r2SCAN+rVV10 run on Ti5Te4 in I4/m, treated as non-magnetic finished: ρ = 6.49 g/cm³, cohesion energy = 4.63 eV per atom, N(E_F) = 0.677 per eV per atom
the study of a defect (r2SCAN+rVV10, against HSE06's band edges) run on Ag2CdSiTeSe3 in Cm, Al_i center finished: ΔE_f of the defect at midgap under optimal growth conditions for its formation = 3.05 eV, formation energy of the interstitial with the Fermi level at midgap, referenced to the pure element = 1.52 eV
DFT (r2SCAN) run on YCuPb in P6_3mc finished: formation energy = -0.51 eV per atom
DFT (r2SCAN) run on Ni7InSi16 in Fm-3m, (110) slab, treated as non-magnetic finished: surface energy γ = 0.82 J/m2
DFT (r2SCAN) run on SiO2 in Ibam, (001) slab finished: surface energy γ = 2.00 J/m2 [observed: SiO2 (phase not stated): mean surface energy 0.2577 J/m² (powder, filler surface in air, sum of dispersion and polar components, gravimetric wetting measurement)]
r2SCAN+rVV10 run on AlB2 in P6/mmm finished: bulk modulus = 195 GPa [observed: bulk modulus 170 GPa]
r2SCAN+U+rVV10 run on CuMgP2O7 in P-1, (100) slab finished: ionization potential = 7.54 eV
r2SCAN0 run on Hf7TcO16 in Fm-3m finished: formation energy = -3.50 eV per atom
DFT (r2SCAN) run on Ti2Cu3 in P4/nmm finished: maximum on-site magnetic moment = 0.41 μ_B, volume magnetization μ_0M = 0.00 T, magnitude of the spin polarization at the Fermi level = 0.00 %, energetic preference for ferromagnetism over the lowest-lying alternative ordering = -6 meV per magnetic atom
DFT (r2SCAN) run on ScIrO4 in P2_1/c finished: magnetization M = 0.00 Bohr magnetons per atom
r2SCAN+U run on SnMo5O8 in P2_1/c finished: shear modulus = 53 GPa, Young's modulus (Y) = 132 GPa
r2SCANh run on BaSr15In16O40 in P1 finished: computed SOC-corrected band gap = 2.21 eV, ρ = 5.82 g/cm³, formation energy with respect to competing phases = 44 meV atom⁻¹
DFT (r2SCAN) run on Y2NiZn in Fm-3m finished: computed E_g = 0.00 eV
a learned potential run on RbLiMgO2 in C2/m, pair: Li Mg finished: energy cost of the most favorable two-atom site exchange from a machine learning interatomic potential, in cells relaxed by that potential and not by DFT = 0.45 eV, E(lowest other ordering) − E(crystal) from an ML potential (ML-relaxed cells without DFT relaxation, smallest cells only unless clearly negative in another) = 14 meV atom⁻¹
DFT (r2SCAN) run on Ga4GeC4 in P6_3mc finished: computed E_g = 0.96 eV
hybrid DFT (HSE06) run on Cu2SnSe2S in Cc finished: computed min. direct gap = 0.53 eV, computed SOC-corrected band gap = 0.51 eV, ρ = 5.37 g/cm³, formation energy with respect to competing phases = -3 meV atom⁻¹
DFT (r2SCAN) run on LaNiTeO6 in P312 finished: formation energy = -1.93 eV per atom
DFT (r2SCAN) run on TmPd15In4 in P4/mmm finished: shear modulus = 44 GPa, Young's modulus (Y) = 120 GPa
DFT (r2SCAN) run on Sc17TiB36 in R-3m finished: ρ = 3.71 g/cm³, formation energy with respect to competing phases = 5 meV atom⁻¹, cohesion energy = 6.39 eV per atom, N(E_F) = 0.30 per eV per atom
DFT (r2SCAN) run on ErZr2Sn in Cmcm finished: shear modulus = 34 GPa, Young's modulus (Y) = 89 GPa
hybrid DFT (HSE06) run on SrAl2O4 in P2_1/c finished: computed min. direct gap = 6.16 eV [observed: SrAl2O4 (P21): optical gap 6.5 eV (onset of fundamental absorption in VUV spectra)]
DFT (PBEsol) run on Sc3P2S in Immm finished: volume = 17.8 Å³ per atom
DFT (r2SCAN) run on MnPd7 in Fm-3m, (111) slab (remark: on the Pd side of (111), next to Pd) finished: r2SCAN CH4* dissociation barrier = 0.90 eV, activation barrier E_a for dissociative adsorption of CH4(g) calculated with the r2SCAN functional = 0.796 eV, r2SCAN dissociative adsorption energy of CH4 (adjacent fragments) = 0.28 eV, CH4 dissociation TS energy (r2SCAN) = 0.80 eV
DFT (PBEsol) run on Sr3Pt2Zn in Pnma finished: magnetization M = 0.00 Bohr magnetons per atom